Calculated properties

Q: What does HISS give for Pt-site Al (Al<sub>Pt</sub>) in Ti<sub>3</sub>Rh<sub>2</sub>Pt<sub>2</sub> (C2/m) (1/8 substitution)?
A: The mean density of states in a window of roughly ±0.4 eV centred on E<sub>F</sub> is 0.423 states/eV per atom.

Q: What does r2SCAN+D3(BJ)-ATM give for a (100)-oriented surface of Ti<sub>2</sub>C (Pnma) (19.8 Å thick)?
A: The work function Φ is 2.57 eV.

Task: estimate the PBEsol result for a (100)-oriented surface of Pb<sub>4</sub>CdTe<sub>5</sub> (C2/m) (3.9 Å thick).
Answer: theoretical VBM–CBM gap 0.00 eV

Q: What does TM give for a sheet of InGeS3?
A: The ionisation energy is 6.36 eV.

Task: estimate the r²SCAN result for a (100)-oriented surface of Y<sub>3</sub>Fe<sub>2</sub>B<sub>2</sub>N<sub>3</sub> (I4/mmm) (3.4 Å thick) (remark: doubtful).
Answer: DOS spin polarization near E<sub>F</sub> -24.91 %

Task: estimate the GAM result for a neutral Ti monovacancy (V<sub>Ti</sub>) (site 1 of 3) in Rb<sub>2</sub>Ti<sub>6</sub>O<sub>13</sub> (C2/m) (cell size N<sub>atoms</sub> = 42).
Answer: total magnetic moment per cell 2 μB and maximum atom-resolved spin moment 0.838 μB

Q: What does r²SCAN give for a (001)-oriented surface of InGaTe<sub>3</sub> (P2<sub>1</sub>/c) (5.5 Å thick)?
A: The CBM depth below vacuum is 3.94 eV.

Q: What does HSE06 give for a neutral Au vacancy (12-fold site) in LaAu9Zn3 (P-1) (26-atom cell, from the pure elements) (remark: doubtful: it includes the strain energy of another functional's geometry)?
A: The formation energy E<sub>f</sub> is 0.72 eV.

Q: What does AM05 give for CoNiMn<sub>2</sub> (P4/mmm)?
A: The total magnetic moment per atom is 2.22 μB/atom.

Task: estimate the MACE-MPA-0 (machine-learned potential) result for Au₂PrSi₂ (I4/mmm, No. 139).
Answer: V/N 19.7 Å^3/atom
Experiment gives Au2PrSi2 (I4/mmm) a volume of 18.87 Å³/atom (diffraction).

Q: What does r²SCAN give for Ba-site Zr (Zr<sub>Ba</sub>) (9-fold site) in Ba<sub>2</sub>CaAu (P4mm) (1/16 substitution)?
A: The mean density of states in a window of roughly ±0.4 eV centred on E<sub>F</sub> is 0.979 states/eV per atom.

Q: What does optB88-vdW give for CaPtAl (Pbcm)?
A: The mean density of states in a window of roughly ±0.4 eV centred on E<sub>F</sub> is 0.449 states/eV per atom.

Task: estimate the LDA result for Hf-site Bi (Bi<sub>Hf</sub>) (site 1 of 2) in TiHf<sub>2</sub>TaSe<sub>8</sub> (P2/m) (1/4 substitution).
Answer: mean density of states in a window of roughly ±0.4 eV centred on E<sub>F</sub> 0.501 states/eV per atom

Task: estimate the rVV10 result for a neutral He interstitial (He<sub>i</sub>) in SbSI (C2/m) (36-site supercell, all Δμ = 0 relative to the elemental phases).
Answer: formation energy E<sub>f</sub> 0.34 eV

Task: estimate the PBEsol result for the (001) surface of TlFeBr4 (Pnna) (5.1 Å film) (remark: not the ground state).
Answer: maximum atom-resolved spin moment 3.642 μB

Q: What does HSE06 give for Li2PbMnCl6 (R-3)?
A: The bulk modulus B<sub>0</sub> is 29 GPa.

Task: estimate the r2SCAN+rVV10 result for the (001) surface of FePd3Cu (Cmcm) (7.7 Å film).
Answer: total magnetic moment per atom 0.87 μB/atom

Task: estimate the TASK result for a neutral As-on-In antisite defect (As<sub>In</sub>) (site 5 of 5) in In<sub>5</sub>GaP<sub>4</sub>As<sub>2</sub> (P3m1) (cell size N<sub>atoms</sub> = 36).
Answer: total magnetic moment per cell 0.000 μB and maximum atom-resolved spin moment 0.008 μB

Q: What does r2SCAN+SOC give for the (100) surface of Zn2InAl2 (I4/mmm) (9.9 Å film) (remark: doubtful)?
A: The mean density of states in a window of roughly ±0.2 eV centred on E<sub>F</sub> is 0.371 states/eV per atom.

Q: What does HSE06 give for Au4Ag5InSn2 (P3m1)?
A: The mean density of states in a window of roughly ±0.4 eV centred on E<sub>F</sub> is 0.267 states/eV per atom.

Q: What does WC give for Au<sub>2</sub>Bi<sub>3</sub> (P6<sub>3</sub>/mmc)?
A: The mean density of states in a window of roughly ±0.4 eV centred on E<sub>F</sub> is 0.388 states/eV per atom.

Q: What does r²SCAN give for a neutral Cu-on-P antisite defect (Cu<sub>P</sub>) in AgCu<sub>5</sub>P (P4/mmm) (cell size N<sub>atoms</sub> = 28)?
A: The avg. 1NN radial relaxation around the defect (+ outward, − inward) is 0.054 Å and the maximum displacement of a host atom from its unrelaxed position is 0.115 Å.

Task: estimate the PBEsol result for a neutral Si monovacancy (v<sub>Si</sub>) in VSi<sub>2</sub> (I4/mmm) (in the vanadium-rich limit, using a cell of 27 atoms).
Answer: formation energy E<sub>f</sub> 2.54 eV

Task: estimate the HSE06 result for a (101)-oriented surface of Al<sub>8</sub>Si (I4/mmm) (3.6 Å thick).
Answer: work function Φ 4.51 eV